1. C40 VSi2 [P6422]: PET-OMat-S (machine-learned potential) cell volume per atom 13 Å³/atom; vs measured: volume = 12.82 Å³/atom (diffraction)
2. MoMn5Ir2 [No. 38]: MACE-MPA-0 (machine-learned potential) cell volume per atom 13 Å³/atom
3. ErNbO4 [No. 119], +4.5% biaxial strain in the (001) plane: SevenNet-0 (machine-learned potential) cell volume per atom 16 Å³/atom
4. Ge3C [P3m1], at 4 GPa: LDA cell volume per atom 16 Å³/atom
5. ordered Nb0.75Ta0.25O2 [No. 65]: LDA cell volume per atom 11 Å³/atom
6. SrRuO3 [No. 62], -2.4% biaxial strain in the (100) plane: PET-OMat-S (machine-learned potential) cell volume per atom 12 Å³/atom; vs measured: unstrained SrRuO3 (Pnma): volume = 12.08 Å³/atom (diffraction)
7. tausonite (SrTiO3), at 4 GPa: r²SCAN cell volume per atom 12 Å³/atom; vs measured: SrTiO3 (Pm-3m) at ambient pressure: volume = 11.85 Å³/atom (diffraction)
8. Cd3In2GeO8 [Cm], -3% uniaxial strain along [100]: MACE-MPA-0 (machine-learned potential) cell volume per atom 14 Å³/atom
9. CdZnS2 [P3m1]: PBE+D3 cell volume per atom 22 Å³/atom
10. In2GaAlN4 [No. 8], +1% biaxial strain in the (001) plane: GGA-PBE cell volume per atom 14 Å³/atom
11. ordered Sc0.5Al0.5N [No. 123]: LDA cell volume per atom 10 Å³/atom
12. Ba2TiRuO6 [No. 38]: MACE-MPA-0 (machine-learned potential) cell volume per atom 13 Å³/atom